Computed values

Crystal & Space group & Functional & Result & observed \\
\hline
KNbTe2 & P6_3/mmc & HSE06 hybrid DFT & computed smallest direct band-gap energy Eg,dir 0.92 eV & - \\
Ga4Ge3O12 & C2/m & HSE06 hybrid DFT & computed smallest direct band-gap energy Eg,dir 3.94 eV; computed band gap including spin-orbit coupling 3.94 eV & - \\
NiAs-type vanadium monotelluride & P6_3/mmc & r2SCAN meta-GGA & computed smallest direct band-gap energy Eg,dir 0.59 eV & - \\
chalcopyrite copper gallium telluride & I-42d & HSE06 hybrid DFT & computed smallest direct band-gap energy Eg,dir 1.39 eV & band gap 1.24 eV (at about 300 K) \\
SrGa2As2O & R3m & r2SCANh & computed smallest direct band-gap energy Eg,dir 1.89 eV; computed band gap including spin-orbit coupling 1.78 eV; mass per unit volume 5.10 g/cm^3; decomposition energy (negative if stable) 20 meV/atom & - \\
CH2O2F2·HF & P2_1 & HSE06 hybrid DFT & computed smallest direct band-gap energy Eg,dir 9.39 eV & - \\
BiAsO4 (bismuth arsenate) & I4_1/a & HSE06 hybrid DFT & computed smallest direct band-gap energy Eg,dir 4.55 eV & - \\
MgSiN2 & Pna21 & HSE06 hybrid DFT & computed smallest direct band-gap energy Eg,dir 5.61 eV & - \\